Calculated properties

According to mBJ, diopside (calcium magnesium disilicate) (remark: doubtful) has a hole mass (harmonic mean over directions) of 2.829 m_e. At the mBJ level, orthorhombic BaPbHfZrO$_6$ (space group Pmmm) (remark: doubtful) shows a hole mass (harmonic mean over directions) of 0.671 m_e. According to r2SCAN meta-GGA, Tl3NbSe4 (space group I-43m) has a hole mass (harmonic mean over directions) of 0.740 m_e. According to GGA-PBEsol, rhombohedral scandium indium aluminum oxide ScInAl$_2$O$_6$ (space group R3) (remark: doubtful) has a hole mass (harmonic mean over directions) of 2.224 m_e. According to DFT-LDA, rhombohedral ordered InSe$_{0.5}$S$_{0.5}$ (space group R3m) has a hole mass (harmonic mean over directions) of 0.149 m_e. According to GGA-PBE, beta-tritin tetranitride (remark: doubtful: the gap is so narrow that the bands may be inverted) has a hole mass (harmonic mean over directions) of 3.079 m_e. At the GLLB-SC level, orthorhombic SnCSi$_{22}$ (space group Amm2) shows a hole mass (harmonic mean over directions) of 0.267 m_e. At the r2SCAN+D3(BJ)-ATM level, monoclinic Sn$_2$GeSiO$_8$ (space group C2) (remark: doubtful) shows a hole mass (harmonic mean over directions) of 4.345 m_e. According to r2SCAN+rVV10, a two-dimensional crystal of orthorhombic ordered W$_{0.5}$Mo$_{0.5}$Se$_2$ (space group Pmma) (1 layer) has a hole mass (harmonic mean over directions) of 0.535 m_e. At the PBE+D3 level, monoclinic ordered Mg$_{0.5}$Cd$_{0.5}$I$_2$ (space group P2$_1$/m) (remark: doubtful) shows a hole mass (harmonic mean over directions) of 1.472 m_e. Experiment gives InSe (3-layer polytype, R3m) a hole mass of 0.73 m_e (in the basal plane, photoluminescence of acceptor levels). According to r2SCAN+D3(BJ), β-indium(II) selenide (space group P6$_3$/mmc) has a hole mass (harmonic mean over directions) of 0.231 m_e. According to revPBE+D3(BJ), a two-dimensional crystal of trigonal ordered GaTe$_{0.5}$Se$_{0.5}$ (space group P3m1) (4 layers) has a hole mass (harmonic mean over directions) of 1.532 m_e. At the GGA-PBEsol level, tetragonal magnesium cadmium zinc telluride MgCd$_2$ZnTe$_4$ (space group I$\bar{4}$) shows a hole mass (harmonic mean over directions) of 0.220 m_e, a shear modulus (Hill average) of 15.18 GPa, a Young's modulus (Hill average) of 40.63 GPa, an elastic constant C11 of 54.19 GPa, an elastic constant C12 of 35.55 GPa and an elastic constant C13 of 35.50 GPa. According to mBJ, cubic ordered Al$_{0.75}$Ga$_{0.25}$As (space group P$\bar{4}$3m) has a hole mass (harmonic mean over directions) of 0.276 m_e. At the GGA-PBEsol level, rhombohedral Cd$_2$SiGeO$_6$ (space group R$\bar{3}$) shows a hole mass (harmonic mean over directions) of 1.835 m_e. According to GGA-PBEsol, tetragonal ordered Sn$_{0.5}$Si$_{0.5}$O$_2$ (space group I4$_1$md) has a hole mass (harmonic mean over directions) of 1.370 m_e. At the PBE+U level, orthorhombic magnesium metavanadate (MgV$_2$O$_6$) (space group Amm2) (remark: doubtful) shows a hole mass (harmonic mean over directions) of 2.485 m_e. According to r2SCAN+D3(BJ)-ATM, monoclinic TiGeSi$_2$O$_8$ (space group C2) has a hole mass (harmonic mean over directions) of 2.580 m_e. According to RPBE, triclinic mercury magnesium zinc selenide Hg$_2$MgZn$_3$Se$_6$ (space group P1) has a hole mass (harmonic mean over directions) of 0.179 m_e and an energy of mixing from HgZn2Se3 and HgMg2Se3 in the Imm2 structure of 1.357 meV/atom. At the GGA-PBE level, orthorhombic gallium orthotantalate (GaTaO$_4$) (space group Cmc2$_1$) (remark: doubtful) shows a hole mass (harmonic mean over directions) of 1.451 m_e. At the GGA-PBE level, cubic ordered AlAs$_{0.75}$P$_{0.25}$ (space group P$\bar{4}$3m) shows a hole mass (harmonic mean over directions) of 0.254 m_e, a shear modulus (Hill average) of 41.58 GPa, a Young's modulus (Hill average) of 104.4 GPa, a highest zone-centre vibration of the computed cell of 384.8 cm⁻¹, an energy of mixing from AlAs and AlP in the F-43m structure of 5.914 meV/atom and a Poisson's ratio (Hill average) of 0.255. According to GGA-PBEsol, Cd2ZnTe3 (space group Cmc21) has a hole mass (harmonic mean over directions) of 0.176 m_e. According to r2SCAN+D3(BJ), monoclinic W$_3$MoS$_6$Te$_2$ (space group Pm) has a hole mass (harmonic mean over directions) of 0.860 m_e. According to r2SCAN meta-GGA, triclinic GaBAl$_{10}$N$_{12}$ (space group P1) has a hole mass (harmonic mean over directions) of 0.714 m_e.